PET-OMat-S+D3(BJ) (machine-learned potential) run on GaAs (gallium monoarsenide) finished: volume per atom = 23 Å³/atom [observed: volume 22.59 Å³/atom (diffraction)]
PBE+D3(BJ) run on LiCuBr2 (space group P-4m2), +1.5% biaxial strain in the (001) plane finished: out-of-plane strain normal to (001) = -2.745 %
SevenNet-0+D3(BJ) (machine-learned potential) run on GeHgNa₂O₄ (space group Pmm2, #25), at 3 gigapascals finished: volume per atom = 12 Å³/atom
PBE run on GaO₃Sc (space group R32, #155), with the lattice vectors of ScAlO₃ finished: calculated band gap = 4.2 eV
HSE06 run on BrClH₂Sr₂ (space group P4mm, #99), [110]–[001] shear strain: +4.5% finished: calculated band gap = 5.0 eV
PW91 run on Br₈CdLi₃Na₃ (space group C2/m, #12), (100)-plane biaxial strain: -0.75% (remark: doubtful) finished: orientationally averaged effective hole mass (harmonic average) = 1.536 m_e
optB88-vdW run on Ruddlesden–Popper Ba₃O₇Zr₂, [110]–[001] shear strain: +3% finished: orientationally averaged effective hole mass (harmonic average) = 1.369 m_e, E_strain = 2.467 meV atom⁻¹, tangential stress = 1.708 GPa
r2SCAN run on GaHg₂Ni₃ (space group P4/mmm, #123), with the lattice vectors of Ni₃Zn₂Ga finished: calculated band gap = 0.0 eV